formula, space group, system, experiment, theory, remark, mean atomic volume [Å³/atom]
ordered Sn₀.₈Ge₀.₂S₀.₆Te₀.₄, "Cm, No. 8", +1.5% [010] uniaxial strain, -, PET-MAD-S 1.6 (machine-learned potential), doubtful: it relaxed to a cell whose proportions differ from the given one's by over 8%, 28
ordered W₀.₂₅Mo₀.₇₅S₁.₅Se₀.₅, "Cm, No. 8", P = 1.5 GPa, -, PBE+D3(BJ), -, 17
CdI₂, "R3̄m, No. 166", -, CdI2 (P3m1): volume 35.47 Å³/atom (diffraction), rev-vdW-DF2, -, 37
NiFe₇, "C2/m, No. 12", -0.8% [100] uniaxial strain, -, PET-OMat-S (machine-learned potential), -, 11
ordered Cd₀.₅Zn₀.₅GeO₃, "R3, No. 146", -, -, GGA-PBE, -, 11
Cd₅HgTe₆, "Cm, No. 8", -, -, LDA, -, 34
NiCo₃Si₈, "Pmmm, No. 47", +3% [001] uniaxial strain, -, GFN1-xTB (tight binding), -, 14
Hf₂MgO₅, "Cmcm, No. 63", P = 2.5 GPa, -, MACE-MPA-0 (machine-learned potential), -, 13